Simulation summary

Q: What does DFT (r2SCAN) give for Cr2Mo3V4 [C2/m] (remark: metallic, and in good metals electrons carry most of the heat)?
A: The Pugh's ratio B/G is 3.26, the longitudinal sound velocity is 6.42 km/s, the speed of sound (transverse waves) is 3.00 km/s, the average elastic wave velocity vm is 3.37 km/s, the Debye temp. is 421 K and the theoretical minimum κL is 1.2 W/mK.

Q: What does DFT (r2SCAN) give for cordierite (Al4Mg2Si5O18)?
A: The Pugh's ratio B/G is 2.44, the longitudinal sound velocity is 9.07 km/s, the speed of sound (transverse waves) is 4.67 km/s, the average elastic wave velocity vm is 5.23 km/s, the Debye temp. is 655 K and the theoretical minimum κL is 1.8 W/mK.

Task: estimate the DFT (r2SCAN) result for Al5Ba5Ge [P-6m2] (remark: metallic, and in good metals electrons carry most of the heat).
Answer: Pugh's ratio B/G 1.72, longitudinal sound velocity 3.66 km/s, speed of sound (transverse waves) 2.10 km/s, average elastic wave velocity vm 2.33 km/s, Debye temp. 220 K and theoretical minimum κL 0.44 W/mK

Task: estimate the DFT (r2SCAN) result for Al6AuY2Ge4 [R-3m] (remark: metallic, and in good metals electrons carry most of the heat).
Answer: Pugh's ratio B/G 1.73, longitudinal sound velocity 5.41 km/s, speed of sound (transverse waves) 3.09 km/s, average elastic wave velocity vm 3.44 km/s, Debye temp. 376 K and theoretical minimum κL 0.87 W/mK

Task: estimate the DFT (r2SCAN) result for Bi4O9B2 [P21/c].
Answer: Pugh's ratio B/G 2.12, longitudinal sound velocity 3.88 km/s, speed of sound (transverse waves) 2.09 km/s, average elastic wave velocity vm 2.33 km/s, Debye temp. 290 K and theoretical minimum κL 0.78 W/mK

Task: estimate the DFT (r2SCAN) result for CdNi2Pr2 [P4/mbm] (remark: metallic, and in good metals electrons carry most of the heat).
Answer: Pugh's ratio B/G 2.60, longitudinal sound velocity 3.69 km/s, speed of sound (transverse waves) 1.86 km/s, average elastic wave velocity vm 2.09 km/s, Debye temp. 223 K and theoretical minimum κL 0.53 W/mK

Q: What does DFT (r2SCAN) give for Co2CsS2 [I4/mmm] (remark: metallic, and in good metals electrons carry most of the heat)?
A: The Pugh's ratio B/G is 1.63, the longitudinal sound velocity is 4.22 km/s, the speed of sound (transverse waves) is 2.45 km/s, the average elastic wave velocity vm is 2.72 km/s, the Debye temp. is 295 K and the theoretical minimum κL is 0.67 W/mK.

Task: estimate the DFT (r2SCAN) result for Ti8C4O3 [C2/m] (remark: metallic, and in good metals electrons carry most of the heat).
Answer: Pugh's ratio B/G 1.56, longitudinal sound velocity 9.07 km/s, speed of sound (transverse waves) 5.34 km/s, average elastic wave velocity vm 5.91 km/s, Debye temp. 803 K and theoretical minimum κL 2.3 W/mK

Task: estimate the DFT (r2SCAN) result for ZnCuRu2Y4 [R-3m] (remark: metallic, and in good metals electrons carry most of the heat).
Answer: Pugh's ratio B/G 2.60, longitudinal sound velocity 4.54 km/s, speed of sound (transverse waves) 2.29 km/s, average elastic wave velocity vm 2.57 km/s, Debye temp. 280 K and theoretical minimum κL 0.68 W/mK

Q: What does DFT (r2SCAN) give for Al6Re [Cmcm] (remark: metallic, and in good metals electrons carry most of the heat)?
A: The Pugh's ratio B/G is 1.55, the longitudinal sound velocity is 6.64 km/s, the speed of sound (transverse waves) is 3.91 km/s, the average elastic wave velocity vm is 4.34 km/s, the Debye temp. is 512 K and the theoretical minimum κL is 1.3 W/mK.
In the lab, it shows a Debye temperature of 400 K (calorimetric, low-temperature heat capacity).

Task: estimate the r2SCAN+U+rVV10 result for Cr2MgF12 [P-1].
Answer: Pugh's ratio B/G 1.35, longitudinal sound velocity 3.95 km/s, speed of sound (transverse waves) 2.41 km/s, average elastic wave velocity vm 2.66 km/s, Debye temp. 349 K and theoretical minimum κL 0.94 W/mK

Task: estimate the DFT (r2SCAN) result for InSr [Cmcm] (remark: metallic, and in good metals electrons carry most of the heat).
Answer: Pugh's ratio B/G 1.50, longitudinal sound velocity 3.38 km/s, speed of sound (transverse waves) 2.01 km/s, average elastic wave velocity vm 2.22 km/s, Debye temp. 202 K and theoretical minimum κL 0.38 W/mK